Calculated properties

ordered Rb0.2K0.8Cl (C2/m) was studied in r2SCAN+rVV10, where its theoretical VBM–CBM gap equals 5.74 eV.
Within HSE06, Rb2Cu(H2P2O7)2·2H2O (P-1) is found to have a theoretical VBM–CBM gap of 4.57 eV.
Within HSE06, Cl2 H8 N2 O2 Pt1 (P21/m) is found to have a theoretical VBM–CBM gap of 4.12 eV.
Within HSE06, Ni1 Rh2 Sn1 (I4/mmm) is found to have a theoretical VBM–CBM gap of 0.00 eV.
Within HSE06, Ba2 In1 O6 Rh1 (Fm-3m) is found to have a theoretical VBM–CBM gap of 1.30 eV.
Al6 N30 O2 Si18 Y1 (P1) was studied in HSE06, where its theoretical VBM–CBM gap equals 1.10 eV.
Within r²SCAN, Br1 Cl1 Eu2 O2 Zn1 (I4mm) is found to have a theoretical VBM–CBM gap of 0.40 eV.
Ca4CePa3N8 (R-3m) was studied in r²SCAN, where its theoretical VBM–CBM gap equals 0.00 eV.
Within HSE06, Al2 O9 Sr3 Ti1 (P-3m1) is found to have a theoretical VBM–CBM gap of 0.00 eV.
Within HSE06, Co1 Ir1 O6 Zn1 (P-31c) is found to have a theoretical VBM–CBM gap of 0.27 eV.
Within GW (G0W0@r2SCAN), Ca1 Mg2 Sb2 (P-3m1) is found to have a theoretical VBM–CBM gap of 1.84 eV.
Within HSE06, Cl6 Na1 Pu1 V1 (P-31c) is found to have a theoretical VBM–CBM gap of 2.76 eV.
When WSe2 (phase not stated) is measured, the band gap is 1.2 eV (layer-type structure). Within r2SCAN+rVV10, WSe2 (C2/m) is found to have a theoretical VBM–CBM gap of 0.00 eV.
In2GaCl3 (P-1) was studied in HSE06, where its theoretical VBM–CBM gap equals 1.62 eV.
Within HSE06, Ba2 Cd1 Ce1 S5 (Cmc21) is found to have a theoretical VBM–CBM gap of 1.92 eV.
Cr1 La1 O6 Ru1 (P-1) was studied in HSE06, where its theoretical VBM–CBM gap equals 2.21 eV.
C10H10MnN4O10 (P21/c) was studied in HSE06, where its theoretical VBM–CBM gap equals 3.38 eV.
Within HSE06, MnV3O9 (C2/c) is found to have a theoretical VBM–CBM gap of 2.66 eV.
Br5 Cs2 Mn1 (P4/mmm) was studied in HSE06, where its theoretical VBM–CBM gap equals 1.49 eV.
Fr4 O10 Pa3 (I4/mmm) was studied in r²SCAN, where its theoretical VBM–CBM gap equals 0.00 eV.
Within HSE06, C16H16CdO10S (C2) is found to have a theoretical VBM–CBM gap of 4.60 eV.
Within HSE06, Ag1 Ba1 F8 Pb2 (P-1) is found to have a theoretical VBM–CBM gap of 2.48 eV.
Au3 Y1 (Pmmn) was studied in HSE06, where its theoretical VBM–CBM gap equals 0.00 eV.
Measurements on Bi2 O7 Zr2 (defect fluorite, Fm-3m) find a band gap of 2.27 eV (powder, UV-Vis-NIR diffuse reflectance). Within GW (G0W0@r2SCAN), Bi2 O7 Zr2 (Fd-3m) is found to have a theoretical VBM–CBM gap of 4.21 eV.
Within r²SCAN, Ca2InAl (P4/mmm) is found to have a theoretical VBM–CBM gap of 0.00 eV.
Within HSE06, H10 Mg3 Rb4 (Cmce) is found to have a theoretical VBM–CBM gap of 4.47 eV.
Within HSE06, Cl6 Mo1 Tl1 (R-3m) is found to have a theoretical VBM–CBM gap of 1.04 eV.
C15H14F2N2Si (P-1) was studied in HSE06, where its theoretical VBM–CBM gap equals 2.65 eV.
Cs2CoPt2Se4 (Fmmm) was studied in HSE06, where its theoretical VBM–CBM gap equals 1.88 eV.
H10 O8 S1 (P-421c) was studied in HSE06, where its theoretical VBM–CBM gap equals 7.52 eV.
B2 Bi1 Ca2 Rh5 (P4/mbm) was studied in r²SCAN, where its theoretical VBM–CBM gap equals 0.00 eV.
Within r²SCAN, Li2CrVS4 (C2/m) is found to have a theoretical VBM–CBM gap of 0.36 eV.